Crystal	Space group	System	Method	Remark	Result	measured
W2Mo2GeSi7	P4mm, No. 99	+1.2% equibiaxial strain in (001)	PET-OMat-S (machine-learned potential)	-	volume 14.1 Å³/atom	-
half-Heusler YPtBi	-	-	BLYP	-	shear modulus (Hill average) 35.14 GPa; Young's modulus (Hill average) 91.78 GPa; elastic constant C11 125.7 GPa; elastic constant C12 55.36 GPa; elastic constant C44 35.13 GPa; Poisson's ratio (Hill average) 0.306	-
Ti4Pt3NiGe4	R3m, No. 160	+3% equibiaxial strain in (0001)	r2SCAN meta-GGA	-	computed smallest direct gap 1.167 eV	-
C14 NbFe2	-	spin-paired calculation	r2SCAN meta-GGA	-	volume 12.5 Å³/atom	-
2H-WSe2	P63/mmc, No. 194	+3.6% equibiaxial strain in (0001)	r2SCAN+rVV10	-	computed smallest direct gap 1.211 eV	WSe2 (P63/mmc): smallest direct gap = 1.69 eV (as the energy of the A exciton, extrapolated to 0 K, by reflectance contrast spectroscopy, on a flake 20 nm thick)
LuCd3	Fm-3m, No. 225	pressurized to 3 GPa	GGA-PBEsol	-	volume 20.5 Å³/atom	LuCd3 (Cmcm) at ambient pressure: volume = 22.39 Å³/atom (diffraction)
Mo2S3Se	-	two-dimensional (2D) nanosheet, biaxial strain ε∥ = +1.2%	Stillinger-Weber (force field)	-	energy relative to the unstrained cell 3.291 meV/atom; mean in-plane stress, positive in tension 1.466 N/m	-
1T-HfSe2	P-3m1, No. 164	+3% equibiaxial strain in (0001)	rev-vdW-DF2	-	hole mass (harmonic mean over directions) 0.488 m_e; energy relative to the unstrained cell 18.81 meV/atom; mean in-plane stress, positive in tension 3.773 GPa	-
LaZn2	P6/mmm, No. 191	pressurized to 4 GPa	GGA-PBEsol	-	density of states within about 0.2 eV of the Fermi level 0.704 states/eV per atom; mean Fermi velocity 4.611 10⁵ m/s	-
Hg2CdSTe2	Imm2, No. 44	-	GGA-PBE	doubtful	shear modulus (Hill average) 12.84 GPa; Young's modulus (Hill average) 35.05 GPa; Poisson's ratio (Hill average) 0.365; longitudinal speed of sound in a polycrystal 3.003 km/s; transverse speed of sound in a polycrystal 1.386 km/s; elastic Debye temperature 144.7 K	-
TlInS2-II	-	shear strain of +2.25% between the [0001] and [11-20] directions	HSE06@PBE	-	computed smallest direct gap 1.644 eV	unstrained TlInS2 (monoclinic layered, C2/c): smallest direct gap = 2.28 eV (300 K, optical measurements)
SnSi4C3Ge2	P3m1, No. 156	-	RPBE	-	density of states within about 0.2 eV of the Fermi level 0.138 states/eV per atom	-